Nb<sub>5</sub>VIn<sub>2</sub> intermetallic (I4/mmm) by PET-OMAD-S (machine-learned potential) (remark: without LO-TO splitting) => highest-frequency Γ mode without LO–TO splitting 260 cm-1
SrZnO<sub>2</sub> (strontium zinc oxide) (P3<sub>1</sub>21) by vdW-DF-cx (remark: without LO-TO splitting) => highest-frequency Γ mode without LO–TO splitting 635 cm-1
Pd<sub>3</sub>In intermetallic (Pm-3m), uniaxial strain ε = -1% along [001] by PET-OMAD-S (machine-learned potential) (remark: without LO-TO splitting) => highest-frequency Γ mode without LO–TO splitting 203 cm-1
1T-TiSe2 (P-3m1) by rVV10 (remark: without LO-TO splitting) => highest-frequency Γ mode without LO–TO splitting 282 cm-1
ordered Mg<sub>0.25</sub>Hg<sub>0.5</sub>Zn<sub>0.25</sub>Te (P-4m2) by DFT (LDA) (remark: without LO-TO splitting) => highest-frequency Γ mode without LO–TO splitting 276 cm-1
ordered SnS<sub>0.5</sub>Se<sub>0.5</sub>Te (C2) by DFT-PBEsol (remark: without LO-TO splitting) => highest-frequency Γ mode without LO–TO splitting 303 cm-1
CaAl2TiO6 (R-3) by rigid-ion Morse (force field) (remark: without LO-TO splitting) => highest-frequency Γ mode without LO–TO splitting 805 cm-1
TaNi<sub>4</sub>Ga intermetallic (F-43m) by DFT-PBEsol (remark: without LO-TO splitting) => highest-frequency Γ mode without LO–TO splitting 435 cm-1
InBiO2 (P63/mmc), -3.6% biaxial strain in the (11-20) plane, other dimensions held by PET-OMat-S (machine-learned potential) (remark: without LO-TO splitting) => highest-frequency Γ mode without LO–TO splitting 584 cm-1
CdHg<sub>5</sub>Se<sub>2</sub>Te<sub>4</sub> (Cm), under 3 GPa by MACE-MPA-0 (machine-learned potential) (remark: without LO-TO splitting) => highest-frequency Γ mode without LO–TO splitting 161 cm-1
CdI2-type HfSe<sub>2</sub>, uniaxial strain ε = -0.8% along [1-100] by r2SCAN+D3(BJ) (remark: without LO-TO splitting) => highest-frequency Γ mode without LO–TO splitting 223 cm-1
LaInSe2 (P21) by AM05 (remark: without LO-TO splitting) => highest-frequency Γ mode without LO–TO splitting 197 cm-1
MgS (magnesium sulfide) (P4<sub>2</sub>/mnm) by DFT-PBEsol (remark: without LO-TO splitting) => highest-frequency Γ mode without LO–TO splitting 364 cm-1; vs measured: MgS (Fm-3m): highest zone-centre phonon = 240 cm⁻¹ (infrared spectroscopy)
InPbSb2 (R-3m) by hybrid DFT (HSE06) (remark: without LO-TO splitting) => highest-frequency Γ mode without LO–TO splitting 106 cm-1
Co2C (Pnnm), -0.75% biaxial strain in the (001) plane by PET-OMat-S (machine-learned potential) (remark: without LO-TO splitting) => highest-frequency Γ mode without LO–TO splitting 672 cm-1
Ga3PN2 (Cmc21) by PET-MAD-S 1.6 (machine-learned potential) (remark: without LO-TO splitting) => highest-frequency Γ mode without LO–TO splitting 613 cm-1
RuO<sub>4</sub> (ruthenium oxide) (I-42m), under 1.5 GPa by rVV10 (remark: without LO-TO splitting) => highest-frequency Γ mode without LO–TO splitting 915 cm-1
SrIrGe<sub>2</sub> (strontium iridium germanide) (R-3m), +0.75% (0001) biaxial strain by DFT (r2SCAN) (remark: without LO-TO splitting) => highest-frequency Γ mode without LO–TO splitting 194 cm-1
TiWAlC (titanium tungsten aluminum carbide) (P-3m1) by DFT-PBEsol (remark: without LO-TO splitting) => highest-frequency Γ mode without LO–TO splitting 690 cm-1
Mg<sub>3</sub>Sc<sub>4</sub>Al intermetallic (P4/mmm) by hybrid DFT (HSE06) (remark: without LO-TO splitting) => highest-frequency Γ mode without LO–TO splitting 277 cm-1
MgB<sub>2</sub>SeS<sub>3</sub> (Cm), +1.5% (100) biaxial strain by DFT-PBEsol (remark: without LO-TO splitting) => highest-frequency Γ mode without LO–TO splitting 764 cm-1
Ta2Pt3 (I4/mmm) by DFT-PBEsol (remark: without LO-TO splitting) => highest-frequency Γ mode without LO–TO splitting 176 cm-1
CsCaP (cesium calcium phosphide) (P4/nmm), under 2 GPa by DFT (r2SCAN) (remark: without LO-TO splitting) => highest-frequency Γ mode without LO–TO splitting 266 cm-1
HfSe<sub>3</sub> (hafnium selenide) (P2<sub>1</sub>/m), uniaxial strain ε = -1.5% along [010] by r2SCAN+D3(BJ) (remark: without LO-TO splitting) => highest-frequency Γ mode without LO–TO splitting 294 cm-1; vs measured: unstrained HfSe3 (P21/m): highest zone-centre phonon = 295 cm⁻¹ (298 K, Ag mode, Raman)
In<sub>2</sub>AlP<sub>2</sub>N (P3m1) by DFT-PBEsol (remark: without LO-TO splitting) => highest-frequency Γ mode without LO–TO splitting 503 cm-1
Sc<sub>2</sub>SbAsO<sub>6</sub> (R3m), +1.6% (10-10) biaxial strain by hybrid DFT (HSE06) (remark: without LO-TO splitting) => highest-frequency Γ mode without LO–TO splitting 763 cm-1
NaOsF6 (R-3) by hybrid DFT (HSE06) (remark: without LO-TO splitting) => highest-frequency Γ mode without LO–TO splitting 700 cm-1
Li2CdGeSe2Te2 (Fmm2) by MACE-MPA-0 (machine-learned potential) (remark: without LO-TO splitting) => highest-frequency Γ mode without LO–TO splitting 335 cm-1
ordered W<sub>0.5</sub>Mo<sub>0.5</sub>S<sub>1.5</sub>Se<sub>0.5</sub> (P3m1), uniaxial strain ε = +1.2% along [0001] by GFN1-xTB (tight binding) (remark: doubtful: it relaxed to a cell whose proportions differ from the given one's by over 8%; without LO-TO splitting) => highest-frequency Γ mode without LO–TO splitting 420 cm-1
Li2O (Fm-3m), +2.4% biaxial strain in the (110) plane, other dimensions held by DFT-PBEsol (remark: without LO-TO splitting) => highest-frequency Γ mode without LO–TO splitting 517 cm-1; vs measured: unstrained Li2O (antifluorite, Fm-3m): highest zone-centre phonon = 520 cm⁻¹ (powder, Raman spectroscopy)
Mg<sub>2</sub>ScPd<sub>3</sub> intermetallic (P4/mmm), uniaxial strain ε = +1.5% along [110] by hybrid DFT (HSE06) (remark: without LO-TO splitting) => highest-frequency Γ mode without LO–TO splitting 312 cm-1
ordered Ba<sub>0.5</sub>Ca<sub>0.5</sub>InAlTe<sub>4</sub> (P422), -3% biaxial strain in (001), no Poisson relaxation by DFT (r2SCAN) (remark: without LO-TO splitting) => highest-frequency Γ mode without LO–TO splitting 326 cm-1